orthorhombic AgF5Fe2O (Amm2, No. 38) by r2SCAN+U -> theoretical density 4.71 g/cm³
monoclinic Cu4K2Se9Y4 (C2/m, No. 12) by r2SCAN+rVV10 -> modulus of elasticity in shear 31 GPa, modulus of elasticity 78 GPa
orthorhombic FNSi (Pca2_1, No. 29) by optB86b-vdW -> net magnetic moment μ 0.00 μ_B/atom
tetragonal LiO3 (P4_2/ncm, No. 138) by r²SCAN -> theoretical density 1.69 g/cm³, cohesive energy (E_coh) 3.11 eV atom⁻¹
TiTaVB6 (P-6m2) by r²SCAN -> formation energy -0.86 eV atom⁻¹
monoclinic O3PbS (P2_1/m, No. 11) by r²SCAN -> net magnetic moment μ 0.00 μ_B/atom
hexagonal CSTi2 (P6_3/mmc, No. 194) by PBE -> formation energy -1.27 eV atom⁻¹
Mg2Co2O(OH)7 (Pm) by r²SCAN -> calculated lowest direct bandgap 1.44 eV
triclinic Br2Cl2O3S2 (P-1, No. 2), species: SO2 by r2SCAN+D4 -> SO2 release energy 0.55 eV per molecule, first-stage gravimetric SO2 release capacity 18.7 %
hexagonal Be2LiU6 (P6/mmm, No. 191) by r²SCAN -> bulk modulus K 163 GPa
monoclinic Hf2O6Sn (P2/c, No. 13) by r²SCAN -> formation energy -3.11 eV atom⁻¹
orthorhombic CuF12Sr5 (Cmm2, No. 35) by r²SCAN -> theoretical density 4.16 g/cm³, E_hull (compound itself excluded from the hull) 68 meV/atom, cohesive energy (E_coh) 5.08 eV atom⁻¹
beta-As2Mg3 (P-3m1, No. 164) by HSE06 -> calculated bandgap energy 1.54 eV; vs experiment: As2Mg3 (cubic, Ia-3): band gap = 2.6 eV
KCuZrTe3 (Cmcm) by r²SCAN -> volume per atom 29.8 Å³ per atom
orthorhombic B2Hf3Ni2Os3 (Cmmm, No. 65) by r²SCAN -> theoretical density 15.42 g/cm³, E_hull (compound itself excluded from the hull) 15 meV/atom, cohesive energy (E_coh) 7.16 eV atom⁻¹, N(E_F) 0.24 per eV per atom
α-SSn by r²SCAN -> volume per atom 25.5 Å³ per atom; vs experiment: volume = 24.19 Å³/atom (diffraction)